Simulation summary

Calculations on Al3Cu2 in P-3m1, No. 164 (+0.8% biaxial strain in the (10-10) plane) with DFT (PBEsol) yield a cell volume per atom of 14.7 Å³/atom.

With r2SCAN+D3(BJ), we obtain for krypton in P63/mmc, No. 194 a cell volume per atom of 46.3 Å³/atom.

Calculations on CsScH2P2O8 in P21/c (+3% uniaxial strain along [100]) with MACE-MPA-0 (machine-learned potential) yield a cell volume per atom of 13.8 Å³/atom. Experiment gives unstrained CsScH2P2O8 (P21/c) a volume of 12.88 Å³/atom (295 K, diffraction).

With PET-OMat-S (machine-learned potential), we obtain for Cu2Ni in P-3m1, No. 164 a cell volume per atom of 11.3 Å³/atom.